Calculated properties

HSE12s predicts that CaAuZn2Ge [I4mm] has an average volume per atom of 20 Å³ per atom.
HSE06+D3(BJ) gives TiSnS2Se2 [P1, No. 1] an average volume per atom of 22 Å³ per atom.
DFT (PBEsol) predicts that Ca2N2S [C2/c, No. 15] has an average volume per atom of 17 Å³ per atom.
DFT-LDA gives Cs3Cu3As2 [R-3m, No. 166] an average volume per atom of 28 Å³ per atom.
HSE06 hybrid DFT predicts that K2Na4BiAs [Pmm2, No. 25] has an average volume per atom of 33 Å³ per atom.
HSE06 hybrid DFT predicts that Mg3Hf3Cu3Zn2In [Imm2] has an average volume per atom of 17 Å³ per atom.
r2SCAN meta-GGA gives ordered Sn0.25Ge0.75 [Cm, No. 8] an average volume per atom of 26 Å³ per atom.
r2SCAN meta-GGA predicts that LaHfTaO6 [P4_2nm, No. 102] has an average volume per atom of 14 Å³ per atom.
HSE06 hybrid DFT predicts that NiZnAl [P4_2/mmc, No. 131] has an average volume per atom of 15 Å³ per atom.
PET-OMat-S (machine-learned potential) gives CsYSe2 [P-3m1, No. 164] an average volume per atom of 33 Å³ per atom.
r2SCAN-L gives MgAgSe2O6 [C2/m, No. 12] ([100] axis strained uniaxially by +1.2%) an average volume per atom of 15 Å³ per atom.
r2SCAN meta-GGA gives Li5Pd [P-62m, No. 189] an average volume per atom of 16 Å³ per atom.
PET-OMat-S (machine-learned potential) gives LaPt4Al3 [R-3m, No. 166] (+0.75% isotropic strain within the (11-20) plane) an average volume per atom of 18 Å³ per atom.
r2SCAN meta-GGA predicts that SrN6 [Fddd] has an average volume per atom of 15 Å³ per atom.
rev-vdW-DF2 gives indium(II) sulfide [R-3m, No. 166] an average volume per atom of 27 Å³ per atom. In the lab, InS (Pnnm) shows a volume of 23.29 Å³/atom (diffraction).
optPBE-vdW gives AgAl5 [Pmmm, No. 47] an average volume per atom of 17 Å³ per atom.
GAM predicts that CdHg2Te2Se [Cmc2_1, No. 36] has an average volume per atom of 37 Å³ per atom.
HSEsol predicts that TaNi2 [Fd-3m, No. 227] has an average volume per atom of 12 Å³ per atom. Experimentally, TaNi2 (I4/mmm) has a volume of 13.11 Å³/atom (diffraction).
DFT-LDA gives Ba2SrWO6 [R-3, No. 148] an average volume per atom of 15 Å³ per atom.
DFT (PBEsol) gives NaBiO2 [C2/c, No. 15] an average volume per atom of 15 Å³ per atom. In experiments on NaBiO2 (C2/c), the volume is 15.60 Å³/atom (diffraction).
DFT (PBEsol) predicts that Ti2Cu3 [C2/m, No. 12] has an average volume per atom of 13 Å³ per atom. As measured, Ti2Cu3 (I4/mmm) has a volume of 13.77 Å³/atom (diffraction).
r2SCAN meta-GGA gives MgScHf [I4mm, No. 107] an average volume per atom of 23 Å³ per atom.
DFT (PBEsol) predicts that anti-ThCr2Si2-type Gd2BiO2 ([001] axis strained uniaxially by -0.5%) has an average volume per atom of 20 Å³ per atom.
AM05 predicts that Al3BP3Sb [P3m1] has an average volume per atom of 20 Å³ per atom.